Simulation summary

Compound  Space group  System  lab value  Theory  Remark  Result
hexagonal TiIrGe  P$\bar{6}$m2  -  -  DFT-r2SCAN  -  near-Fermi-level density of states (DOS, window half-width ≈ 0.4 eV) 0.613 states/eV per atom
tetragonal Ga$_{2}$Sn$_{2}$Bi  P4/mbm  -  -  r²SCAN-L  -  near-Fermi-level density of states (DOS, window half-width ≈ 0.2 eV) 0.495 states/eV per atom
Rb2CuCl2Br2  Cmce  -  optical gap 1.88 eV (powder, called the band gap by the source)  DFT-HSE06  doubtful  calculated band-gap energy 1.85 eV
cubic YScPd$_{2}$  Fm$\bar{3}$m  neutral Y-on-Sc antisite defect, 32-atom supercell, referenced to the pure elements  -  PET-OMat-S (machine-learned potential)  -  formation enthalpy -0.03 eV
tetragonal Fe$_{2}$PtNi(100) surface  I4/mmm  3.6 Å slab  -  r²SCAN+rVV10  -  near-Fermi-level density of states (DOS, window half-width ≈ 0.2 eV) 0.837 states/eV per atom; spin polarization around the Fermi energy -58.79 %; maximum local spin moment 3.331 μB
tetragonal CaLa$_{2}$Zn  P4mm  -  -  PET-MAD-S 1.6 (machine-learned potential)  -  bulk elastic modulus 25 GPa
tetragonal CrAl$_{8}$(001) surface  I4/mmm  5.9 Å slab  -  r²SCAN+rVV10  -  electron work function 4.50 eV
trigonal Co$_{2}$PtNiCu$_{4}$  P3m1  -  -  EAM (force field)  -  softest optical mode frequency at q = 0 (negative if unstable) 34.72 cm-1
monoclinic Ti$_{2}$IrSi$_{2}$(010) surface  C2/m  5.8 Å slab  -  DFT-PBEsol  -  electron work function 4.52 eV
tetragonal FeNi$_{5}$Ga$_{2}$(100) surface  I4/mmm  9.2 Å slab  -  DFT-HSE06  doubtful: it includes the strain energy of another functional's geometry  specific surface energy 1.56 J m⁻²
rhombohedral Y$_{2}$Co$_{17}$  R$\bar{3}$m  neutral vacancy on the Y sublattice, 38-site supercell  -  DFT-PBEsol  -  near-Fermi-level density of states (DOS, window half-width ≈ 0.4 eV) 1.137 states/eV per atom; spin polarization around the Fermi energy -64.41 %; total spin moment per cell 52.47 μB; maximum local spin moment 1.784 μB
triclinic ordered Mg$_{0.5}$Cd$_{0.25}$Hg$_{0.25}$Se  P1  Sb atom occupying a Hg lattice site, substituted fraction x = 1/4  -  HSE12  -  calculated gap between the highest occupied and lowest unoccupied levels 1.427 eV; total spin moment per cell 1 μB; maximum local spin moment 0.514 μB
rhombohedral CoNi$_{2}$Cu  R$\bar{3}$m  -  -  DFT-r2SCAN  -  enthalpy of formation 0.02 eV/atom
PbSn4Se5  C2/m  -  -  MACE-MPA-0 (machine-learned potential)  -  bulk elastic modulus 46 GPa
LaIrSn$_{3}$  -  (100) film, ~10 Å thick, indexed on the ordered crystal's axes, outermost Sn replaced by Ge  -  BLYP  -  near-Fermi-level density of states (DOS, window half-width ≈ 0.2 eV) 0.541 states/eV per atom
tetragonal RuAl$_{5}$  I4/mcm  Si atom occupying an Al lattice site (2-fold site), doped with 2.5% silicon  -  DFT-r2SCAN  -  lattice parameter a 6.401 Å; length of lattice vector c 9.652 Å; mean dopant–neighbour distance over the 2 closest atoms 2.304 Å; atomic volume change ΔΩ/Ω$_{0}$ -0.279 %